First-principles data

DFT-r2SCAN gives TaW2B6 (space group R-3m) a volume of 8.9 A^3/atom.
DFT-r2SCAN gives TaPd2 (space group Fmmm) a volume of 15.8 A^3/atom. In experiments on TaPd2 (Immm), the volume is 15.36 Å³/atom (diffraction).
DFT-r2SCAN gives CaGe4O9 (space group C2) a volume of 12.2 A^3/atom.
r²SCAN+rVV10 gives Ge2Si3C5 (space group Imm2) a volume of 12.3 A^3/atom.
DFT-PBEsol gives MoGaO3 (space group C2/c) (remark: not the ground state) a volume of 12.8 A^3/atom.
PET-MAD-S 1.6 (machine-learned potential) gives YPdGa (space group Pnma) a volume of 19.6 A^3/atom.
r²SCAN+D3(BJ) predicts that TaNbSe8ICl (space group P1) has a volume of 25.6 A^3/atom.
SevenNet-0 (machine-learned potential) predicts that SiO2 (space group C2/m) has a volume of 8.5 A^3/atom. Experiment gives SiO2 (P3121) a volume of 12.58 Å³/atom (diffraction).
DFT-HSE06 predicts that Al2BNP2 (space group Cm) has a volume of 13.8 A^3/atom.
BLYP predicts that Li6P2Te7Se (space group Pm) has a volume of 31.8 A^3/atom.
DFT-PBEsol gives Pd6Ga6Al2Cd (space group R-3) a volume of 16.3 A^3/atom.
PET-OMAD-S (machine-learned potential) predicts that Ca3GeN3 (space group R-3) has a volume of 15.8 A^3/atom.
PET-OMAD-S (machine-learned potential) predicts that HgZn3Se4 (space group P3m1) has a volume of 23.9 A^3/atom.
rSCAN predicts that YGaO3 (space group R-3c) has a volume of 11.1 A^3/atom.
DFT-r2SCAN gives Rb2H2Te (space group C2/c) a volume of 31.2 A^3/atom.
GAM gives HfAg (space group P4/nmm) a volume of 20.3 A^3/atom.